Simulation summary

Crystal; Space group; System; Method; Remark; Theoretical E_g [eV]; experiment
CaMgC4; Cmmm; -; HSE06; -; 3.3; -
NbTi3Sb2P2; P3m1; under uniaxial strain of +1.5% in the [0001] direction; WC; -; 0.0; -
LiInTe2 (lithium indium ditelluride); P-3m1; pressure: 2 GPa; r2SCAN; -; 0.5; LiInTe2 (tetragonal, I-42d) at ambient pressure: band gap = 1.5 eV (direct)
CaF2-type platinum dialuminide; -; under uniaxial strain of -2.4% in the [001] direction; HSE12s; -; 0.0; unstrained PtAl2 (Fm-3m): band gap = 0 eV (a metal, no gap)
rutile GeO2; P42/mnm; +1.6% uniaxial strain along [001], other dimensions held; evGW@r²SCAN; -; 4.5; unstrained GeO2 (rutile, P42/mnm): band gap = 4.68 eV
As4S7; P-1; -; PBEsol0; -; 1.4; -
TiRuAl; Cmcm; -; HSE06; -; 0.0; -
L12 CrPt3; -; +1.5% (110) biaxial strain; r²SCAN+SOC; -; 0.0; -
ZnTlAlSe3Te; P1; -1.5% biaxial strain in the (001) plane; PBEsol; -; 0.3; -
BaMnGa2Ge; P4/mmm; +2.4% (100) biaxial strain; revTPSS; -; 0.0; -
MgNb2Si2; P4/mbm; -; HSE06; -; 0.0; -
Al2Ru; Pmmm; -; PBEsol+DMFT; -; 0.0; Al2Ru (Fddd): band gap = 0.3 eV (polycrystal, 95% dense, Arrhenius fit of resistivity above 500 K)
LaMnAsO6; P312; on the lattice of LaMnSbO6; MS0; -; 2.3; -
Cd5SeTe4; R3m; -; HSE06; -; 1.2; Cd5SeTe4 (alloy, F-43m): band gap = 1.43 eV (photoluminescence)
Cd4HgTe5; R3m; applied [11-20]–[0001] shear of +1.5%; HSE06; -; 1.0; unstrained Cd4HgTe5 (alloy, F-43m): band gap = 1.05 eV (300 K, optical transmission)
Cs2YScS4; P-3m1; -; GW (G₀W₀@r²SCAN); -; 3.6; -
MgPb2Br5Cl; Cm; -; HSE06; -; 3.9; -
SrNiAgGa; R3m; using the SrNiCuGa cell parameters; r²SCAN+rVV10; -; 0.0; -
PtCd2; Fm-3m; -; PBEsol; -; 0.0; -
Li2MgZnH6; R3; -; evGW0@r²SCAN; -; 4.6; -
ZrNb2Pd3Zn6; Imm2; -; HSE06; -; 0.0; -
ZnAlPSe; R3m; -; r²SCAN0; -; 3.8; -
FrYTe2; P63/mmc; -; r2SCAN; -; 1.7; -
Pb5SnS4Se2; P-3m1; +2.4% biaxial strain in the (11-20) plane, other dimensions held; PBEsol; doubtful: the gap is so narrow that the bands may be crossed or inverted; 0.0; -